- BaZn2AgSi (space group I4mm), on the lattice of BaMg2AgSi: LDA (VWN) density of electronic states g(E) within roughly 0.2 eV on either side of the Fermi level 0.444 states/eV per atom
- Al5P2As2Sb (space group Imm2): MS-PBEl (remark: doubtful) hole conductivity effective mass (directional harmonic mean) 0.415 m₀
- W3MoS3Se5 (space group P3m1), at 1.5 GPa: rVV10 wavenumber of the lowest-lying optical phonon at the Brillouin zone centre (negative if imaginary) 18.39 cm^-1
- BaN2 (space group C2/c): HISS+SOC density of electronic states g(E) within roughly 0.2 eV on either side of the Fermi level 0.357 states/eV per atom
- Zr2HfIn3 (space group P4/mmm, #123): PET-OMAD-S (machine-learned potential) volume per atom 21 Å³/atom
- RbAuS (space group Cmcm, #63), fixed CsAuS cell: HSE calculated smallest direct gap 2.938 eV
- FrInO2 (space group I-42d): GGA-PBEsol volume per atom 21 Å³/atom
- CsKRb2Te2 (space group P-3m1): r2SCAN-L formation energy from the elements -1.1 eV atom⁻¹
- Ga5P2As3 (space group I-4m2): r²SCAN G_H 51.34 GPa, VRH-averaged elastic modulus E 126.6 GPa, c11 157.5 GPa, c12 24.51 GPa, c13 54.55 GPa
- Sc4ZnCd3Sn4 (space group Imm2, #44): GGA-PBEsol K_0 74 GPa
- ZnAlNO (space group Pmc2_1, #26): HSE calculated smallest direct gap 3.874 eV
- Be2TeO (space group Cm): rSCAN (remark: doubtful: it includes the strain energy of another functional's geometry) alloy formation enthalpy from the P63mc parent compounds BeO and BeTe 329.2 meV atom⁻¹
- WNb3Se4Te4 (space group P3m1, #156): rVV10 c33 52.64 GPa, c44 10.10 GPa, Poisson's ratio (Voigt–Reuss–Hill average) 0.325
- NaAuI2 (space group P63/mmc): GGA-PBEsol formation energy from the elements -0.7 eV atom⁻¹
- CsKLi2O2 (space group Cm, #8): HSE calculated density 3.317 g/cm³, mean distance to the closest neighbouring atom 2.185 angstrom, unit cell dimension a 11.17 angstrom, b lattice parameter 3.535 angstrom, unit-cell edge length c 6.530 angstrom, interaxial angle β in the conventional cell 122.2 degrees
- Ti2WCu (space group Fm-3m, #225): GGA-PBEsol Θ_D (elastic) 364.7 K
- Hg5S3SeTe (space group R3m, #160): PET-OMat-S (machine-learned potential) wavenumber of the lowest-lying optical phonon at the Brillouin zone centre (negative if imaginary) 15.79 cm^-1
- TaPd6Sn (space group P4/mmm): HISS wavenumber of the lowest-lying optical phonon at the Brillouin zone centre (negative if imaginary) 91.70 cm^-1
- RuRh2Zn (space group P4/mmm, #123): LDA density of electronic states g(E) within roughly 0.2 eV on either side of the Fermi level 0.677 states/eV per atom, average Fermi velocity 4.459 10⁵ m/s
- CaAgCuSi2 (space group I-4m2, #119), at 3 gigapascals: HISS wavenumber of the lowest-lying optical phonon at the Brillouin zone centre (negative if imaginary) 116.3 cm^-1
- InBN2 (space group P-4m2), at 4.5 GPa: r²SCAN volume change -1.950 %
- ScY2AlN4 (space group P2/m, #10): HSE calculated electronic band gap 1.3 eV
- CuAlCl4 (space group C2, #5): r²SCAN calculated density 2.585 g/cm³, mean distance to the closest neighbouring atom 2.183 angstrom, average distance between Al and its 4 nearest neighbours 2.155 angstrom
- H2HgNCl (space group Pmma, #51), uniaxial strain ∥ [010]: -1%: LDA wavenumber of the lowest-lying optical phonon at the Brillouin zone centre (negative if imaginary) 44.94 cm^-1
- Sc4AsP2Bi (space group P2/m): PET-MAD-S 1.6 (machine-learned potential) K_0 83 GPa
- 2H-WSe2 (space group P63/mmc), +1.5% uniaxial strain along [11-20]: r2SCAN+D3(BJ) volume per atom 21 Å³/atom [experimental value: unstrained WSe2 (P63/mmc): volume 20.15 Å³/atom (diffraction)]
- Fe2Co3 (space group I4/mmm): LDA volume per atom 10 Å³/atom
- Hf2ZrSnSe4S4 (space group C2/m, #12): HSE (remark: doubtful: it includes the strain energy of another functional's geometry) formation energy from the elements -1.3 eV atom⁻¹
- Si4C3Ge (space group Pmm2): HSE volume per atom 12 Å³/atom
- LaTiTaO6 (space group P-31c, #163): DD-r2SCANH calculated smallest direct gap 6.090 eV
- BaCaF4 (space group Cmc2_1, #36): r²SCAN (remark: doubtful) hole conductivity effective mass (directional harmonic mean) 5.047 m₀
- Nb4TiCN4 (space group P-6m2): HSE volume per atom 11 Å³/atom